Computed values

PBEsol gives V(Mo)⁰ in orthorhombic ordered W₀.₅Mo₀.₅ (space group Cmme) (in-plane biaxial strain of -1.6%, (001) orientation (pseudocubic {110}), 36-atom simulation cell) an average DOS within approximately ±0.4 eV of the Fermi level of 0.551 states/eV per atom.
LDA predicts that the (100) orthorhombic indium(I) iodide surface (space group Cmcm) (4.7 Å thin film) (remark: doubtful: it includes the strain energy of another functional's geometry) has a specific surface energy of 0.19 J/m².
PBEsol gives the (112̄0) rhombohedral ordered In₀.₈Al₀.₂As surface (space group R3m) (6.4 Å thin film) an electron affinity χ of 4.65 eV.
revPBE gives the (010) monoclinic sodium cadmium tin selenide Na₂CdSnSe₄ surface (space group C2/m) (9.9 Å thin film) a valence band maximum below the vacuum level of 4.72 eV.
PBEsol+D3 gives a sheet of rhombohedral Sb₂SSeTe (space group R3m) (3L) (remark: doubtful) a valence band maximum below the vacuum level of 4.59 eV.
PBEsol gives orthorhombic Ti₈C₃N (space group C222) a calculated Eg of 0.00 eV.
r2SCAN gives Bi(Se) (site 2 of 4) in monoclinic ordered CdS₀.₅Se₀.₅ (space group Pm) (substitution level 1/8) (remark: doubtful) a net magnetic moment of the simulation cell (spin only) of 0.333 Bohr magnetons and a largest local magnetic moment (spin contribution) of 0.076 Bohr magnetons.
LDA gives Ti6NbN7 (space group R-3m) an average DOS within approximately ±0.4 eV of the Fermi level of 0.434 states/eV per atom.
MACE-MPA-0 (machine-learned potential) gives rhombohedral CdHg₆Se₂Te₅ (space group R3m) an isotropic shear modulus μ (Hill approximation) of 13.60 GPa, a Young's modulus (Voigt–Reuss–Hill average) of 36.32 GPa, a C11 of 60.26 GPa, a C12 of 27.99 GPa, a C13 of 22.83 GPa and a C33 of 63.92 GPa.
PBE predicts that the (11-20) surface of PbHCl (space group P63/mmc) (7.8 Å film) (remark: doubtful: it includes the strain energy of another functional's geometry) has a specific surface energy of 0.07 J/m².
r2SCAN predicts that Sn(As) (next to 6 Sc) in cubic thorium scandium arsenide ThSc₃As₄ (space group Pm3̄m) (25% Sn doping) has a length of lattice vector a of 5.775 angstrom, a mean distance between the dopant and its 6 nearest neighbours of 2.887 angstrom and a lattice volume change on a per-atom basis of 5.114 %.
PBE0 gives PbSiC2 (space group P3m1) a calculated maximum bandgap in the neighbourhood of the Fermi energy of 1.909 eV and a calculated occupied-unoccupied gap of 1.909 eV.
r2SCAN+D4 gives V(O)⁰ in spinel magnesium indium oxide (28-atom simulation cell, with respect to the elemental phases) a defect formation energy of 4.92 eV.
PBEsol gives Se(Sb)⁰ (next to 1 Se and 5 Te) in triclinic ordered Sb₂Se₀.₅Te₂.₅ (space group P1̄) (30-atom simulation cell, with respect to the elemental phases) (remark: doubtful) a defect formation energy of 0.96 eV.
PBE+D3(BJ) predicts that a sheet of gamma-indium monoselenide (space group R3m) (2L) has an avg. NN distance rNN of 2.662 angstrom, a height difference Δz between the highest and lowest atoms of 13.70 angstrom and an average layer-to-layer distance of 8.322 angstrom.
r2SCAN gives V(Sn)⁰ in a sheet of tin monoxide (36-atom simulation cell, O-rich chemical potentials) (remark: doubtful: it includes the strain energy of another functional's geometry) a defect formation energy of 0.53 eV.
PBE0 predicts that Sc6InAlN8 (space group Pmmm) has a calculated maximum bandgap in the neighbourhood of the Fermi energy of 2.346 eV and a calculated occupied-unoccupied gap of 2.346 eV.
PBEsol predicts that Ag2CuSn (space group Pmn21) has a mean atomic volume of 16.8 Å³ per atom.
PBEsol gives a sheet of Si₃H (outermost H replaced by F) a valence band maximum below the vacuum level of 6.58 eV.
PBE predicts that V(P)⁰ (next to 1 Al and 3 In) in monoclinic ordered In₀.₄Ga₀.₄Al₀.₂P (space group Cm) (30-atom host supercell) has a mean outward displacement of first-shell atoms from the defect site of -0.287 angstrom and a greatest distance moved by any host atom of 0.537 angstrom.
PBEsol gives Ca(Sc) (site 1 of 2) in rhombohedral lutetium scandium nitride LuSc₃N₄ (space group R3̄m) (substitution level 1/12) a length of lattice vector a of 3.223 angstrom, a cell length c of 31.53 angstrom, a mean distance between the dopant and its 6 nearest neighbours of 2.357 angstrom and a lattice volume change on a per-atom basis of 1.621 %.
LDA predicts that the (110) surface of PtNiGeSi (space group P4mm) (4.7 Å film) has an E_vac − EF of 4.95 eV.
PBE gives a neutral N vacancy (next to 4 Nb and 2 Ti) in Ti3NbN4 (space group P4/mmm) (32-atom cell) an average DOS within approximately ±0.4 eV of the Fermi level of 0.444 states/eV per atom.
PBEsol gives V(Ti)⁰ in tetragonal TiHfCN (space group P4/mmm) (biaxial ε∥ = -1%, (001) plane in the ordered lattice's basis, cell size 32 atoms, μi at pure-element values) a defect formation energy of 5.96 eV.
MACE-MPA-0+D3(BJ) (machine-learned potential) predicts that In2TeSe (space group R3m) has a mean atomic volume of 32.6 Å³ per atom.
PBEsol predicts that Fe substituting for V in VCr2O6 (space group P42/mnm) (1 in 4) has an energy of substitution of 4.00 eV.
revPBE gives the (100) monoclinic zinc metasilicate surface (space group C2/m) (10.0 Å thin film) a valence band maximum below the vacuum level of 6.23 eV.
optB88-vdW predicts that monoclinic iridium ditelluride (space group C2/m) has a mean atomic volume of 25.6 Å³ per atom. Experimentally, IrTe2 (C2) has a volume of 23.77 Å³/atom (100 K, diffraction).
r2SCAN predicts that tetragonal vanadium zirconium niobium oxide VZr₂NbO₈ (space group I4̄) has an effective mass of electrons of 1.42 m_0.
HSE06 gives triclinic manganese zinc aluminum telluride MnZnAl₄Te₈ (space group P1) a calculated maximum bandgap in the neighbourhood of the Fermi energy of 1.790 eV, a calculated occupied-unoccupied gap of 1.790 eV and a largest local magnetic moment (spin contribution) of 4.405 Bohr magnetons.
PBE+D3(BJ) gives a sheet of rhombohedral ScSbSe₂Te (space group R3m) (1L) (remark: doubtful) an electron affinity χ of 3.80 eV.
PET-OMat-S (machine-learned potential) predicts that P(C) (site 1 of 2) in tetragonal Si₄C₃Ge (space group I4̄2m) (substitution level 1/12) has an energy of substitution of -0.09 eV.